DFT results

Measurements on unstrained MgWO4 (P2/c) find a refractive index of 2.016 (at 1064 nm, middle principal value, prisms). Calculations on monoclinic magnesium tungstate (biaxially strained by -0.8% in the (001) plane) with DFT-PBEsol yield a min. optical phonon freq. at Γ (imag. as negative) of 98.43 1/cm, an average ε∞ of 4.446 and a polarization-averaged long-wavelength refractive index of 2.108.
Calculations on Sc2GaZr3N6 (space group C2/m) with DFT-PBEsol yield a polycrystalline longitudinal sound velocity of 8.304 km/s, an aggregate shear-wave velocity VS of 4.914 km/s and a Debye temperature derived from elastic moduli of 722.0 K.
With DFT-r2SCAN, we obtain for tetragonal PtCuRh4Sc2B2 (space group No. 139) an average DOS within approximately ±0.4 eV of the Fermi level of 0.366 states/eV per atom and a maximum zone-centre phonon frequency ω_max of the modelled cell of 694.0 1/cm.
With optB88-vdW, we obtain for Bi2Sb4O8Se (space group P-1) (on the lattice of Bi2Sb4O8S) a theoretical Eg^dir of 1.856 eV.